Calculated properties

* AlGaN2 [R3m]: PBE bulk elastic modulus 182 GPa
* AlN [Fm-3m]: PBE bulk elastic modulus 247 GPa [experiment: bulk modulus = 304 GPa (shock compression equation of state)]
* Zr3TaC4 [#221]: PBEsol bulk elastic modulus 263 GPa
* zinc-blende cadmium sulfide: PET-OMAD-S (machine-learned potential) bulk elastic modulus 60 GPa [experiment: CdS (wurtzite, P63mc): bulk modulus = 62 GPa (298 K)]
* PbSnO2S [#123]: SevenNet-0 (machine-learned potential) bulk elastic modulus 94 GPa
* PtP2 [C2/c]: PBEsol (remark: doubtful) bulk elastic modulus 143 GPa
* RuCuAl4 [#123]: MACE-MPA-0 (machine-learned potential) bulk elastic modulus 118 GPa
* rutile nickel fluoride: PBEsol bulk elastic modulus 126 GPa [experiment: bulk modulus = 120.7 GPa (adiabatic)]
* ThTiB4 [Cmmm]: PBEsol bulk elastic modulus 211 GPa
* Pb2SnTiO6 [#38]: SevenNet-l3i5 (machine-learned potential) bulk elastic modulus 62 GPa
* WTiCN [#10]: PET-OMat-S (machine-learned potential) bulk elastic modulus 289 GPa
* HfTi2CN2 [I4mm]: MACE-MPA-0 (machine-learned potential) bulk elastic modulus 277 GPa
* TiCoAgAl [#99]: PBEsol bulk elastic modulus 145 GPa
* Mg3Cd3SeTe5 [P3m1]: PET-MAD-S 1.6 (machine-learned potential) bulk elastic modulus 37 GPa
* ordered AlP0.25As0.75 [#25]: PBEsol bulk elastic modulus 76 GPa
* wurtzite gallium nitride: PBE bulk elastic modulus 171 GPa [experiment: bulk modulus = 210 GPa (isotropic average of measured elastic constants)]
* ordered Sc0.5In0.5N [#59]: PBE bulk elastic modulus 177 GPa
* ordered Cd0.5Zn0.5Te [#160]: PET-MAD-S 1.6 (machine-learned potential) bulk elastic modulus 42 GPa
* TaNb2C3 [#164]: MACE-MPA-0 (machine-learned potential) bulk elastic modulus 349 GPa
* HfZrMo4N6 [P312]: PET-OMAD-S (machine-learned potential) bulk elastic modulus 307 GPa
* rutile germanium dioxide: PBEsol bulk elastic modulus 229 GPa [experiment: bulk modulus = 259 GPa (single crystal, ultrasonics)]
* RhCo2 [#164]: PET-OMat-S (machine-learned potential) bulk elastic modulus 188 GPa
* Sc2TiS4Cl2 [#139]: PET-OMat-S (machine-learned potential) bulk elastic modulus 43 GPa
* zinc-blende NiO [F-43m]: PBEsol bulk elastic modulus 161 GPa [experiment: NiO (rocksalt, Fm-3m): bulk modulus = 190 GPa]
* Li4AgF5 [#12]: PET-MAD-S 1.6+D3(BJ) (machine-learned potential) bulk elastic modulus 63 GPa
* palladium silicide [#139]: PET-OMat-S (machine-learned potential) (remark: doubtful) bulk elastic modulus 156 GPa
* gallium phosphate [#82]: PBE bulk elastic modulus 26 GPa
* ZnTe [F-43m]: PBE+D3(BJ) bulk elastic modulus 47 GPa [experiment: bulk modulus = 51 GPa]
* Ta2Al3 [#83]: PBEsol bulk elastic modulus 154 GPa
* silicon [#206]: MACE-MPA-0 (machine-learned potential) bulk elastic modulus 67 GPa [experiment: bulk modulus = 117 GPa (Si-III (bc8), pressure derivative fixed at 5, compression)]
* ordered In0.8Ga0.2P0.4As0.6 [#160]: PET-MAD-S 1.6 (machine-learned potential) bulk elastic modulus 61 GPa
* PtSi5C5Sn [P3m1]: SevenNet-l3i5 (machine-learned potential) bulk elastic modulus 180 GPa